First-principles data

SnRu2Mg in Fm-3m, #225 / r²SCAN / atomic volume: 15.6 Å³ per atom
MnLiH2 in P4/mmm, #123 / r²SCAN / atomic volume: 7.7 Å³ per atom
LiInSn2 in P42/ncm / r²SCAN / atomic volume: 28.4 Å³ per atom
Mg2NbN3 in Cc / r²SCAN / atomic volume: 10.5 Å³ per atom
Dy3ZnC in Pm-3m / r2SCAN+rVV10 / atomic volume: 22.8 Å³ per atom
Mo6CaS8 in R-3, #148 / r²SCAN / atomic volume: 18.7 Å³ per atom
LiAuI3Br in Pc / r2SCAN+rVV10 / atomic volume: 31.5 Å³ per atom
TiFe2CuS4 in P-42c, #112 / r²SCAN / atomic volume: 20.2 Å³ per atom
Fe3LiN in P4/mmm, #123 / r²SCAN / atomic volume: 11.2 Å³ per atom
BeMg2P2 in P-4m2, #115 / LAK / atomic volume: 15.8 Å³ per atom
tetragonal RbCrF3 perovskite in I4/mcm / r2SCAN+U / atomic volume: 15.3 Å³ per atom
Fe2BaO4 in Ama2, #40 / r2SCAN+U+rVV10 / atomic volume: 16.0 Å³ per atom; vs experiment: Fe2BaO4 (Cmc21): volume 15.40 Å³/atom (diffraction)
KP2 in R-3m / r²SCAN / atomic volume: 27.8 Å³ per atom
HB3O5 in P21 / r²SCAN / atomic volume: 6.8 Å³ per atom
GaFeRu2 in P4/mmm, #123 / r²SCAN / atomic volume: 13.2 Å³ per atom
CaC2O5 in R-3c, #167 / r²SCAN / atomic volume: 9.7 Å³ per atom